DFT results

At the r²SCAN level, Fe2Mn3Se6 in P-3m1 shows a volume per atom of 22.2 Å^3/atom.

In the lab, La2Cu2In (P4/mbm) shows a volume of 24.39 Å³/atom (diffraction). According to r²SCAN, La2Cu2In in P4/mbm has a volume per atom of 24.3 Å^3/atom.

At the r²SCAN level, ReMnSr2O6 in C2/m shows a volume per atom of 12.6 Å^3/atom.

At the GGA-PBE level, BeMn(OH)4 in P21 shows a volume per atom of 9.5 Å^3/atom.

In the lab, VNaO3 (Cc) shows a volume of 13.74 Å³/atom (diffraction). At the r2SCAN+U level, VNaO3 in I4_1 shows a volume per atom of 12.7 Å^3/atom.

At the r2SCAN+rVV10 level, SrAl2Se4 in Cccm shows a volume per atom of 26.5 Å^3/atom.

At the GGA-PBE level, MgH2P2O5 in Fdd2 shows a volume per atom of 23.4 Å^3/atom.

When Cs2KYF6 (Fm-3m) is measured, the volume is 21.06 Å³/atom (diffraction). At the HSE level, Cs2KYF6 in Fm-3m shows a volume per atom of 21.6 Å^3/atom.

According to r²SCAN, CdSbO2F in P2_1/m has a volume per atom of 15.7 Å^3/atom.

At the optB86b-vdW level, POI3 in C2 shows a volume per atom of 35.8 Å^3/atom.

At the r²SCAN level, NbOsLi2O6 in R3 shows a volume per atom of 10.2 Å^3/atom.

At the r²SCAN level, Mn2Li4As3 in C222 shows a volume per atom of 18.0 Å^3/atom.

At the rev-vdW-DF2 level, Pd2S3Cl in C2/m shows a volume per atom of 19.7 Å^3/atom.

At the GGA-PBE level, HoCdIO6 in P-31c shows a volume per atom of 13.6 Å^3/atom.

At the r²SCAN level, ZnOs2Zr in Fm-3m shows a volume per atom of 15.6 Å^3/atom.

At the r2SCAN+rVV10 level, Cs2PbFeC6N6 in Fm-3m shows a volume per atom of 22.0 Å^3/atom.

According to r²SCAN, CsSr2ReO6 in C2/m has a volume per atom of 15.6 Å^3/atom.

According to r2SCAN+U, VMnF6 in Imma has a volume per atom of 17.9 Å^3/atom.

At the r²SCAN level, KGdPt4 in F-43m shows a volume per atom of 19.0 Å^3/atom.

When Au2Sr (Imma) is measured, the volume is 24.15 Å³/atom (diffraction). At the GGA-PBE level, Au2Sr in P6/mmm shows a volume per atom of 26.2 Å^3/atom.

According to r²SCAN, ZnC2O4 in P21/c has a volume per atom of 10.4 Å^3/atom.

At the r2SCAN+rVV10 level, ordered Hg0.5Cd0.5Se in R3m shows a volume per atom of 28.7 Å^3/atom.

At the r²SCAN level, CrCsF3 in P3_121 shows a volume per atom of 16.5 Å^3/atom.

At the r2SCAN+rVV10 level, CuLaBr4 in I4_1/amd (spin-unpolarized) shows a volume per atom of 31.5 Å^3/atom.

According to r2SCAN+rVV10, SrGa2S4 in Cccm has a volume per atom of 23.4 Å^3/atom.

According to r2SCAN+rVV10, LaTl3Te3 in R3c has a volume per atom of 35.2 Å^3/atom.

At the r2SCAN+U level, MgMn4O8 in Cm shows a volume per atom of 10.4 Å^3/atom.

At the r²SCAN level, ordered NiGa0.5Al0.5 in Fm-3m shows a volume per atom of 11.8 Å^3/atom.

At the GGA-PBE level, Mg7Gd in Im-3m shows a volume per atom of 24.6 Å^3/atom.

At the r²SCAN level, Ni8Cs9O17 in P-1 shows a volume per atom of 22.4 Å^3/atom.

At the r2SCAN+rVV10 level, CrBa2P2 in Ibam shows a volume per atom of 28.2 Å^3/atom.

At the r²SCAN level, Zr3Sc3Li7S13 in P3m1 shows a volume per atom of 18.1 Å^3/atom.